First-principles data

At the r2SCAN+D3(BJ) level, SnVS2Se2 [P3m1, trigonal] (-0.8% equibiaxial strain in (0001)) shows a length of lattice vector a of 3.546 Å, a unit cell dimension c of 11.98 Å, a crystal density of 4.984 g/cm3, a ⟨dNN⟩ of 2.511 Å, a shortest center-to-vertex distance in the V coordination polyhedron of 2.390 Å and a longest V–neighbour distance in the first coordination sphere of 2.564 Å.
At the PBEsol level, Ga3PAsSb [Imm2, orthorhombic] (uniaxially strained by +2.4% along [001]) shows a length of lattice vector a of 4.031 Å, a lattice parameter b of 4.032 Å, a unit cell dimension c of 17.59 Å, a crystal density of 5.075 g/cm3, a ⟨dNN⟩ of 2.463 Å and a shortest center-to-vertex distance in the Sb coordination polyhedron of 2.599 Å.
At the PBE level, Al4Hg2Ni [Cmcm, orthorhombic] shows a length of lattice vector a of 7.460 Å, a lattice parameter b of 8.224 Å and a unit cell dimension c of 8.212 Å.
At the r2SCAN level, PtMn3N [P-4m2, tetragonal] shows a length of lattice vector a of 3.997 Å, a unit cell dimension c of 3.925 Å, a crystal density of 9.900 g/cm3 and a ⟨dNN⟩ of 2.138 Å.
At the r2SCAN level, TiHfSr2O6 [Amm2, orthorhombic] shows a length of lattice vector a of 7.960 Å, a lattice parameter b of 5.712 Å, a unit cell dimension c of 5.741 Å, a crystal density of 6.330 g/cm3, a ⟨dNN⟩ of 2.091 Å and a shortest center-to-vertex distance in the Sr coordination polyhedron of 2.699 Å.
At the PBE level, Bi2FeRb4 [P6_3/mmc, hexagonal] shows a length of lattice vector a of 6.468 Å and a unit cell dimension c of 18.10 Å.
According to PBEsol, NiPt2IrSi4 [Pm, monoclinic] (-3% equibiaxial strain in (001)) has a length of lattice vector a of 5.220 Å, a lattice parameter b of 3.401 Å, a unit cell dimension c of 6.100 Å, a crystal density of 11.55 g/cm3, a ⟨dNN⟩ of 2.361 Å and a shortest center-to-vertex distance in the Ni coordination polyhedron of 2.339 Å.
According to PBE, CsCl-type RuSc has a length of lattice vector a of 3.209 Å, a crystal density of 7.337 g/cm3, a ⟨dNN⟩ of 2.779 Å, a shortest center-to-vertex distance in the Ru coordination polyhedron of 2.779 Å and a longest Ru–neighbour distance in the first coordination sphere of 2.779 Å. In experiments on it, a = 3.203 Å (diffraction) and the density is 7.4 g/cm³ (B2).
At the PBEsol level, Cs2AuInI6 [P4/mmm] shows a length of lattice vector a of 5.824 Å, a unit cell dimension c of 11.75 Å, a crystal density of 5.578 g/cm3 and a ⟨dNN⟩ of 3.140 Å.
According to PBE, Ni2Pd5Co3 [P3m1, trigonal] (2.5 GPa) has a length of lattice vector a of 2.674 Å, a unit cell dimension c of 21.27 Å, a crystal density of 10.41 g/cm3, a ⟨dNN⟩ of 2.546 Å, a shortest center-to-vertex distance in the Pd coordination polyhedron of 2.593 Å and a longest Pd–neighbour distance in the first coordination sphere of 2.839 Å.
According to PBE, Co7AgO8 [R-3m, rhombohedral] (uniaxially strained by +1.5% along [0001]) has a length of lattice vector a of 5.844 Å, a unit cell dimension c of 15.85 Å, a crystal density of 6.892 g/cm3, a ⟨dNN⟩ of 2.024 Å, a shortest center-to-vertex distance in the Ag coordination polyhedron of 2.378 Å and a longest Ag–neighbour distance in the first coordination sphere of 2.378 Å.
At the PBEsol level, W2GeSi3 [C2/m, monoclinic] shows a length of lattice vector a of 9.141 Å, a lattice parameter b of 9.146 Å, a unit cell dimension c of 4.569 Å, a crystal density of 10.53 g/cm3, a ⟨dNN⟩ of 2.613 Å and a conventional-cell β of 119.9 °.
According to PBEsol, Ni2CoSi6 [Immm, orthorhombic] (+1.5% equibiaxial strain in (001)) has a length of lattice vector a of 3.840 Å, a lattice parameter b of 5.412 Å, a unit cell dimension c of 11.23 Å, a crystal density of 4.906 g/cm3, a ⟨dNN⟩ of 2.311 Å and a shortest center-to-vertex distance in the Ni coordination polyhedron of 2.324 Å.
According to PBEsol, L10 FePd [P4/mmm] has a length of lattice vector a of 2.663 Å, a unit cell dimension c of 3.710 Å, a crystal density of 10.24 g/cm3 and a ⟨dNN⟩ of 2.643 Å. Experimentally, FePd (P4/mmm) has a = 2.73, c = 3.73 Å (L1_0, small primitive tetragonal cell).
According to PBE+D3(BJ), MoSSe [P-6m2, hexagonal] (+3% equibiaxial strain in (0001)) has a length of lattice vector a of 3.307 Å, a unit cell dimension c of 12.27 Å, a crystal density of 5.917 g/cm3, a ⟨dNN⟩ of 2.486 Å, a shortest center-to-vertex distance in the Se coordination polyhedron of 2.533 Å and a longest Se–neighbour distance in the first coordination sphere of 2.533 Å.
At the PBEsol level, AlGaMn4B4 [Cmmm, orthorhombic] (-1% equibiaxial strain in (010)) shows a length of lattice vector a of 2.852 Å, a lattice parameter b of 11.21 Å, a unit cell dimension c of 5.563 Å, a crystal density of 6.714 g/cm3, a ⟨dNN⟩ of 1.994 Å and a shortest center-to-vertex distance in the Mn coordination polyhedron of 2.097 Å.
At the PBEsol level, Cd5SeTe4 [R3m, rhombohedral] (+0.8% equibiaxial strain in (0001)) shows a length of lattice vector a of 4.574 Å, a unit cell dimension c of 55.11 Å, a crystal density of 5.745 g/cm3, a ⟨dNN⟩ of 2.766 Å, a shortest center-to-vertex distance in the Te coordination polyhedron of 2.805 Å and a longest Te–neighbour distance in the first coordination sphere of 2.819 Å.
According to PBE, Bi3Tl2LiSe6 [C2/m, monoclinic] (+1.5% equibiaxial strain in (010)) has a length of lattice vector a of 14.95 Å, a lattice parameter b of 4.228 Å, a unit cell dimension c of 12.55 Å, a crystal density of 7.121 g/cm3, a ⟨dNN⟩ of 2.982 Å and a shortest center-to-vertex distance in the Tl coordination polyhedron of 3.207 Å.
At the LDA level, rhombohedral Bi [R-3m] shows a length of lattice vector a of 4.502 Å, a unit cell dimension c of 11.49 Å, a crystal density of 10.32 g/cm3, a ⟨dNN⟩ of 3.064 Å, a shortest center-to-vertex distance in the Bi coordination polyhedron of 3.064 Å and a longest Bi–neighbour distance in the first coordination sphere of 3.411 Å. As measured, Bi (R-3m) has a = 4.55, c = 11.85 Å (R-3m) and a density of 9.8 g/cm³ (A7, 293 K).
According to PBEsol, Ge2Si3 [C2/m, monoclinic] (+1.2% equibiaxial strain in (001)) has a length of lattice vector a of 20.57 Å, a lattice parameter b of 3.961 Å, a unit cell dimension c of 5.483 Å, a crystal density of 3.547 g/cm3, a ⟨dNN⟩ of 2.389 Å and a shortest center-to-vertex distance in the Si coordination polyhedron of 2.361 Å.
At the PBE level, Fe2Mn [Cmmm, orthorhombic] (+0.5% equibiaxial strain in (001)) shows a length of lattice vector a of 4.018 Å, a lattice parameter b of 8.419 Å, a unit cell dimension c of 4.002 Å, a crystal density of 8.174 g/cm3, a ⟨dNN⟩ of 2.433 Å and a shortest center-to-vertex distance in the Mn coordination polyhedron of 2.422 Å.
At the PBE level, SnSiO4 [C2] (-1% uniaxial strain along [001]) shows a length of lattice vector a of 5.302 Å, a lattice parameter b of 9.445 Å, a unit cell dimension c of 8.906 Å, a crystal density of 3.139 g/cm3, a ⟨dNN⟩ of 1.708 Å and a shortest center-to-vertex distance in the Si coordination polyhedron of 1.622 Å.
At the PBE level, Nb3ZrC4 [R-3m, rhombohedral] (+1.5% equibiaxial strain in (0001)) shows a length of lattice vector a of 3.254 Å, a unit cell dimension c of 31.14 Å, a crystal density of 7.291 g/cm3, a ⟨dNN⟩ of 2.274 Å, a shortest center-to-vertex distance in the Nb coordination polyhedron of 2.264 Å and a longest Nb–neighbour distance in the first coordination sphere of 2.269 Å.
At the PBE level, TaLa3O7 [Cmmm, orthorhombic] shows a length of lattice vector a of 7.737 Å, a lattice parameter b of 11.16 Å, a unit cell dimension c of 3.967 Å, a crystal density of 6.876 g/cm3, a ⟨dNN⟩ of 2.174 Å and a shortest center-to-vertex distance in the Ta coordination polyhedron of 1.984 Å.